Computed values

Mg2Cd3Se5 (space group I-4m2), +1% biaxial strain in the (001) plane by DFT-r2SCAN (remark: without LO-TO splitting) -> ω_max(Γ) 310 1/cm
Ba₃MoO₆ (space group C2/m, monoclinic), (001) in-plane biaxial strain of +1.5%, no out-of-plane cell relaxation by DFT-PBEsol (remark: without LO-TO splitting) -> ω_max(Γ) 729 1/cm
CsKPdCl4 (space group Pmmm), +3% biaxial strain in the (001) plane by DFT-PBEsol (remark: without LO-TO splitting) -> ω_max(Γ) 330 1/cm
Lu₂InSn₃O₆ (space group C2/m, monoclinic), -2% (010) biaxial strain by DFT-PBEsol (remark: without LO-TO splitting) -> ω_max(Γ) 572 1/cm
ferroelectric lithium niobate, -2% (0001) biaxial strain by DFT-r2SCAN (remark: without LO-TO splitting) -> ω_max(Γ) 897 1/cm; vs experimental value: unstrained LiNbO3 (R-3): highest zone-centre phonon = 738 cm⁻¹ (powder, Raman scattering)
Cu5Ge (space group R32) by DFT-r2SCAN (remark: without LO-TO splitting) -> ω_max(Γ) 245 1/cm
C11b Cr2Al (space group I4/mmm), -0.8% biaxial strain in the (110) plane by HISS (remark: without LO-TO splitting) -> ω_max(Γ) 465 1/cm
TaNbSi₃As (space group Cm, monoclinic), cell parameters taken from TaNbAsP₃ by DFT-r2SCAN (remark: without LO-TO splitting) -> ω_max(Γ) 397 1/cm
HfSn₂PtS₈ (space group C2/m, monoclinic), -1.5% (100) biaxial strain by DFT-r2SCAN (remark: without LO-TO splitting) -> ω_max(Γ) 344 1/cm
germanium dioxide (space group Ima2, orthorhombic), -1% axial strain in the [100] direction by DFT-r2SCAN (remark: without LO-TO splitting) -> ω_max(Γ) 1007 1/cm; vs experimental value: unstrained GeO2 (rutile, P42/mnm): highest zone-centre phonon = 870 cm⁻¹ (B2g Raman)
SiGe (space group P63mc), +1% biaxial strain in the (10-10) plane, other dimensions held by DFT (LDA) (remark: without LO-TO splitting) -> ω_max(Γ) 408 1/cm; vs experimental value: Si0.5Ge0.5 (diamond-type random alloy, Fd-3m): highest zone-centre phonon = 490 cm⁻¹ (film, 300 K, Raman scattering)
cadmium sulfide (space group P4₂/mnm, tetragonal), -3.6% [110] uniaxial strain, lateral dimensions fixed by DFT-PBEsol (remark: without LO-TO splitting) -> ω_max(Γ) 326 1/cm; vs experimental value: CdS (F-43m): highest zone-centre phonon = 246 cm⁻¹ (film, 4.1 nm, 100 K, in situ resonant Raman)
SrMn2As2 (space group P-3m1) by DFT-r2SCAN (remark: not the ground state; doubtful: it relaxed to a cell whose proportions differ from the given one's by over 8%; without LO-TO splitting) -> ω_max(Γ) 199 1/cm
CaCu2SiSe4 (space group I-42m) by DFT-HSE06 (remark: without LO-TO splitting) -> ω_max(Γ) 423 1/cm
GaAl₂PSb₂ (space group P3m1, trigonal), +3.6% (0001) biaxial strain by DFT-PBEsol (remark: without LO-TO splitting) -> ω_max(Γ) 408 1/cm
Cs₄AuI₂Cl (space group P2/m, monoclinic) by DFT-r2SCAN (remark: without LO-TO splitting) -> ω_max(Γ) 95 1/cm